Computed values

Q: What does GGA-PBE give for a (110) surface slab of HfC (about 10 Å thick, with Zr for the outermost Hf)?
A: The calculated band gap is 0.0 eV.

Task: estimate the RPBE result for NbCrN [P4/nmm].
Answer: electronic DOS in a window of about ±0.2 eV centered on the Fermi energy 0.393 states/eV per atom

Q: What does GGA-PBE give for InGaSSe [R3m]?
A: The CBM effective mass is 0.12 m_e.

Task: estimate the GGA-PBEsol result for Si substituting for As in GaAlAsSb [R3m] (1 in 7).
Answer: ΔE_sub 1.3 eV

Task: estimate the GGA-PBE result for a sheet of WSeS (remark: doubtful: it includes the strain energy of another functional's geometry).
Answer: mixing energy relative to isostructural WSe2 and WS2 sheets -1.422 meV per atom

Task: estimate the GGA-PBEsol result for the (010) surface of HfWO4 [Cmmm] (13.9 Å film).
Answer: γ_surf 0.9 J m-2

Task: estimate the r²SCAN+D3(BJ) result for In2AlGaTe4 [P3m1].
Answer: hole effective mass (harmonic mean over directions) 0.284 m_e, polycrystalline shear modulus in the Voigt-Reuss-Hill approximation 14.25 GPa, Hill-averaged Young's modulus 35.77 GPa, enthalpy of mixing ΔH_mix from the P-6m2 end members InGaTe2 and InAlTe2 -4.719 meV per atom and Poisson's ratio (Hill) 0.255

Task: estimate the GGA-PBEsol result for a sheet of PdPtBrCl3.
Answer: VBM depth below vacuum 6.1 eV

Q: What does vdW-DF-cx give for a 2D sheet of InTe [R3m] (1 layer)?
A: The VBM depth below vacuum is 5.4 eV.

Task: estimate the GGA-PBEsol result for the (010) surface of YTaSi2 [Pmc21] (10.6 Å film).
Answer: work function φ 3.3 eV

Task: estimate the r2SCAN meta-GGA result for the (110) surface of NiRu [P4/mmm] (7.2 Å film).
Answer: electronic DOS in a window of about ±0.2 eV centered on the Fermi energy 1.575 states/eV per atom

Q: What does PBE+D3(BJ) give for Sb2SeTe2 [Pm]?
A: The volume per atom is 30 Å3/atom.
As measured, Sb2SeTe2 (R-3m) has a volume of 30.32 Å³/atom (302 K, diffraction).